## Mo (Im-3m)
GGA-PBE results
mean density of states in a window of roughly ±0.2 eV centred on E_F: 0.631 states/eV per atom
Fermi-surface average of v_F: 7.718 10⁵ m/s
isotropic shear modulus μ (Hill approximation): 116.7 GPa
modulus of elasticity (Hill average): 304.4 GPa
C11: 458.4 GPa
C12: 160.3 GPa
expt.: shear modulus 119.64 GPa (polycrystal, 298 K), Young's modulus 324 GPa (wire), C11 463.7 GPa (bcc, 298 K), C12 172 GPa (bcc, single crystal, 300 K, adiabatic)

## tetragonal Ag2Cd (I4/mmm, No. 139), biaxially strained by +1.5% in the (001) plane
PET-OMAD-S (machine-learned potential) results
remark: without LO-TO splitting
highest Γ-point phonon frequency: 138 cm⁻¹

## B2 nickel monoaluminide (Pm-3m, No. 221)
r²SCAN results
C44: 135.4 GPa
melting temperature: 2053 K
Poisson's ratio (Voigt–Reuss–Hill average): 0.302
isotropic aggregate V_P: 6.992 km/s
S-wave velocity of the polycrystalline material: 3.724 km/s
θ_D from the mean sound velocity: 545.4 K
expt.: C44 112 GPa (B2, single crystal, 298 K), melting point 1955 K (B2, DTA), Poisson's ratio 0.307

## tetragonal YGaN2 (P-4m2, No. 115), uniaxial strain ε = +1.5% along [001]
GGA-PBE results
calculated band-gap energy: 0.41 eV